Simulation summary

When CoSb2O6 (P-31m) is calculated with revTPSS (remark: not the ground state), the highest spin moment of any atom is 2.670 Bohr magnetons. Experiment gives CoSb2O6 (P42/mnm) an ordered moment of 3.3 μB (for Co, give or take 0.2, extrapolated to 0 K, by neutron diffraction).
We ran vdW-DF-C09 on a neutral Te vacancy (next to 1 Cu and 2 Pt) in PtCuTe4 (P2/m) (48-atom cell) and found that its N(E) within ~0.4 eV of E_F is 0.486 states/eV per atom.
When gold on the silver site in Ca4MgAg (P4/mmm) (1/4 substitution) is calculated with r²SCAN, the N(E) within ~0.4 eV of E_F is 0.840 states/eV per atom.
We ran HSEsol on C14 Mg2Er and found that its calculated band gap is 0.00 eV.
When a (100)-oriented WMo2Ge6 surface (Fmmm) (9.3-Å-thick slab) is calculated with PBEsol, the N(E) within ~0.2 eV of E_F is 0.664 states/eV per atom.
We ran r²SCAN+rVV10 on a (11-20)-oriented CaMg6Y2 surface (P6/mmm) (13.5-Å-thick slab) (remark: doubtful: it includes the strain energy of another functional's geometry) and found that its E_surf is 1.02 J/m2.
We ran HISS+SOC on a (110)-oriented MgYNiCu surface (F-43m) (6.9-Å-thick slab) (remark: doubtful: it includes the strain energy of another functional's geometry) and found that its E_surf is 1.08 J/m2.
When AgAl (Fd-3m) is calculated with PBEsol, the calculated band gap is 0.00 eV.
When a (001)-oriented BaCaSn surface (Pnma) (4.8-Å-thick slab) is calculated with HSE06, the E_surf is 0.44 J/m2.
When Ta substituting for Nb in NbRuCo4 (F-43m) (1 in 4) is calculated with HSE06, the N(E) within ~0.4 eV of E_F is 0.403 states/eV per atom, the spin polarisation near the Fermi level is -46.13 %, the M_tot per cell is 35.26 Bohr magnetons and the highest spin moment of any atom is 2.099 Bohr magnetons.
We ran r²SCAN on ScMnPt2 (P4/mmm) and found that its N(E) within ~0.4 eV of E_F is 0.341 states/eV per atom, its spin polarisation near the Fermi level is -58.80 % and its highest spin moment of any atom is 4.022 Bohr magnetons.
When Si2Te3 (P-31m) is calculated with r²SCAN+rVV10, the N(E) within ~0.4 eV of E_F is 0.294 states/eV per atom.
When barium on the strontium site in SrCuBi (P4/nmm) (25% Ba substitution) is calculated with r²SCAN, the length of lattice vector a is 4.744 Å, the length of lattice vector c is 7.514 Å, the average distance from the dopant site to its 10 nearest neighbors is 3.484 Å and the ΔV_atom/V_atom is 3.390 %.
We ran r²SCAN+SOC on a neutral Mg-on-Al antisite in Mg2IrAl3 (R-3m) (24-atom cell, from the pure elements) (remark: doubtful: it includes the strain energy of another functional's geometry) and found that its ΔE_f is 0.51 eV.
When AgZn2GaO4 (I-42m) is calculated with r²SCAN, the E_f is -1.45 eV atom⁻¹.
When Sc6IrAs2 (P-62m) is calculated with LDA, the N(E) within ~0.2 eV of E_F is 1.292 states/eV per atom.
When Ti3TaW4 (Cmm2) is calculated with PBEsol, the atomic volume is 15.9 Å^3/atom.
We ran PBEsol on a (11-20) film of MgSc2Au4In (about 12 Å thick ({110} on the underlying cubic axes), with Al for the outermost In) and found that its mean distance to the closest neighbouring atom is 2.777 Å, its out-of-plane distance between the outermost atoms is 9.470 Å and its nearest-neighbour distance from a substitution site to the rest of the slab is 2.716 Å.
We ran PET-OMat-S (machine-learned potential) on a neutral titanium vacancy defect (14-fold site) in Ti4CoPd (P4/mmm) (relative to the pure elements, supercell of 24 atoms) and found that its ΔE_f is 2.51 eV.
When CaScB4 (P6/mmm) is calculated with PET-OMAD-S (machine-learned potential), the elastic stiffness constant C44 is 104.0 GPa, the Voigt-Reuss-Hill Poisson ratio ν_VRH is 0.164, the longitudinal sound velocity v_l (polycrystalline) is 9.769 km s⁻¹, the transverse elastic wave velocity in the polycrystal is 6.191 km s⁻¹ and the Debye temperature (elastic) is 915.7 K.
When a neutral cobalt vacancy defect (next to 4 Co, 4 Rh and 4 W) in TiWRh3Co3 (P-4m2) (relative to the pure elements, supercell of 32 atoms) is calculated with SevenNet-l3i5 (machine-learned potential), the ΔE_f is 1.56 eV.
We ran LAK on Th4N2Bi2SO (C222) and found that its Th2NBiO–Th2NBiS mixing energy (I-4m2 endmembers as reference) is -21.54 meV per atom.
When a (100)-oriented RbCl2 surface (I4/mmm) (11.2-Å-thick slab) is calculated with LDA, the electron affinity χ is 3.62 eV.
We ran r²SCAN+SOC on a neutral In-on-Ir antisite (9-fold site) in Ir5In2Sn5 (I4mm) (36-atom cell) and found that its N(E) within ~0.4 eV of E_F is 0.366 states/eV per atom.